LaGeSi (I-4m2) by r²SCAN -> density of states N(E) averaged over approximately E$_{F}$ ± 0.2 eV 0.413 states/eV per atom
fergusonite YNbO$_{4}$, (010)-oriented surface, 16.6 Å film by PBE0@PBE -> valence band maximum below the vacuum level 8.75 eV
ZrV$_{2}$O$_{6}$H$_{2}$, neutral missing vanadium atom in a sheet, 33-atom cell, from the pure elements by GGA-PBE (remark: doubtful) -> E$_{form}$ 6.75 eV
ordered In$_{0.5}$Ga$_{0.5}$N (P3m1), under +1% of biaxial strain in the (0001) plane (on the ordered crystal's own axes) by GGA-PBEsol -> unit cell dimension a 3.388 Å, c lattice constant 5.468 Å
Mg4ZnO5 (Immm), (010) surface, 8.4 Å film by DFT-LDA -> theoretical bandgap energy 2.70 eV
ordered Mg$_{0.25}$Zn$_{0.75}$S$_{0.75}$Se$_{0.25}$ (Cm) by GGA-PBEsol -> unit cell dimension a 14.37 Å, b-axis lattice constant 3.891 Å, c lattice constant 6.725 Å, crystallographic density D$_{x}$ 3.942 g cm⁻³, average distance from each atom to its closest neighbor 2.351 Å, β angle of the conventional unit cell 117.5 deg
cubic CsO4Cl (F-43m), (001) surface, 16.2 Å film by DFT-LDA -> conduction band minimum below the vacuum level 1.91 eV
HfSnSe$_{4}$ (I4$_{1}$/a), (001)-oriented surface, 3.4 Å film by GGA-PBEsol -> surface energy γ 0.49 J/m2
LN-type ZnSnO$_{3}$, Au-for-Zn substitution, 1 in 8 by PBEsol+U+D3 -> total magnetization of the cell 1.074 Bohr magnetons, largest local magnetic moment (spin contribution) 0.497 Bohr magnetons
Ti$_{2}$CrCN$_{2}$ (P-3m1), S-for-C substitution, 1 in 4 by GGA-PBEsol -> unit cell dimension a 3.034 Å, c lattice constant 7.175 Å, average distance from the dopant site to its 6 nearest neighbors 2.309 Å, per-atom volume change ΔV/V$_{0}$ 3.609 %
ScAlO$_{3}$ (R32), N-for-O substitution (next to 2 Al and 2 Sc), 1 in 24 by r²SCAN -> theoretical largest spacing between adjacent energy levels near the Fermi level 2.875 eV, theoretical electronic gap between occupied and empty levels 1.512 eV
GaB$_{2}$N$_{3}$ (Imm2), (100)-oriented surface, 6.8 Å film by r²SCAN -> conduction band minimum below the vacuum level 3.50 eV
TaMo (Cmmm), (100) surface, 8.0 Å film by GGA-PBEsol -> average distance from each atom to its closest neighbor 2.654 Å, height difference between the highest and lowest nuclei in the film 6.241 Å, minimum atomic pair distance r$_{min}$ 2.597 Å
Ba$_{3}$N (P6$_{3}$/mcm), Ca-for-Ba substitution, 16.7% Ca by PBE+D4 -> density of states N(E) averaged over approximately E$_{F}$ ± 0.4 eV 0.868 states/eV per atom
LiCuH$_{2}$ (I-42d) by HSE -> theoretical minimum direct band gap 3.759 eV
SrF$_{2}$, thin (111)-oriented layer, about 10 Å thick, with H for the outermost F by HSE -> theoretical minimum direct band gap 5.916 eV
ordered W$_{0.25}$Mo$_{0.75}$ (Cmmm), (010)-oriented surface, 8.9 Å film by WC (remark: doubtful) -> density of states N(E) averaged over approximately E$_{F}$ ± 0.2 eV 0.852 states/eV per atom
Hf$_{3}$SnSe$_{8}$ (P-3m1), neutral missing Hf atom, 36-atom cell by r2SCAN+D3(BJ) -> density of states N(E) averaged over approximately E$_{F}$ ± 0.4 eV 0.412 states/eV per atom
TaSiC$_{2}$ (P6$_{3}$mc), neutral missing C atom (next to 1 Si and 3 Ta), 32-atom cell, from the pure elements by SevenNet-0 (machine-learned potential) -> E$_{form}$ 1.93 eV
Ga2Al3Sb5 (Cm) by MS2 -> theoretical minimum direct band gap 0.830 eV
rutile HfO$_{2}$, (100)-oriented surface, 9.7 Å film by HSE06@PBE -> theoretical minimum direct band gap 5.992 eV [lab value: bulk HfO2 (monoclinic, P21/c): smallest direct gap = 5.61 eV (powder, 300 K, diffuse reflectance)]
orthorhombic NiSi (Pnma), (100)-oriented surface, 5.1 Å film by RPBE -> density of states N(E) averaged over approximately E$_{F}$ ± 0.2 eV 0.782 states/eV per atom
RbReN$_{2}$F$_{2}$ (C2/c) by GGA-PBEsol (remark: doubtful) -> direction-averaged optical dielectric constant 6.522
L12 Fe$_{3}$Pt, (111)-oriented surface, 6.5 Å film by GGA-PBE -> density of states N(E) averaged over approximately E$_{F}$ ± 0.2 eV 1.303 states/eV per atom, spin polarization around the Fermi energy -75.81 %, largest local magnetic moment (spin contribution) 2.866 Bohr magnetons
ordered CdS$_{0.8}$Te$_{0.2}$ (R3m), (11-20)-oriented surface, 6.3 Å film by GGA-PBEsol -> surface energy γ 0.37 J/m2
TiMo$_{2}$ (Fmmm), (010)-oriented surface, 4.6 Å film by DFT-LDA -> density of states N(E) averaged over approximately E$_{F}$ ± 0.2 eV 1.562 states/eV per atom
ordered Sn$_{0.5}$Si$_{0.5}$O$_{2}$ (Cmmm), (010)-oriented surface, 13.0 Å film by PET-MAD-S 1.6 (machine-learned potential) -> surface energy γ 1.36 J/m2
BiSbSe$_{3}$ (R3m), nanosheet, 3 layers by PBE+D3(BJ) (remark: doubtful) -> conduction band minimum below the vacuum level 5.00 eV
ordered In$_{0.75}$Ga$_{0.25}$N (Pm), neutral missing N atom (site 3 of 8), 32-atom cell, from the pure elements by GGA-PBE -> E$_{form}$ 1.98 eV
WHfSTe$_{3}$, Ta-for-Hf substitution in a sheet, 25% Ta by GGA-PBEsol (remark: doubtful) -> WF 4.97 eV
macedonite (PbTiO$_{3}$), Ba-for-Pb substitution, 1 in 6 by PBEsol0 -> theoretical largest spacing between adjacent energy levels near the Fermi level 3.700 eV, theoretical electronic gap between occupied and empty levels 3.700 eV
LaFeSi (P4/nmm), (100)-oriented surface, 8.1 Å film by GGA-PBE (remark: doubtful) -> WF 2.84 eV [lab value: LaFeSi (P4/nmm): work function = 3.2 eV (powder)]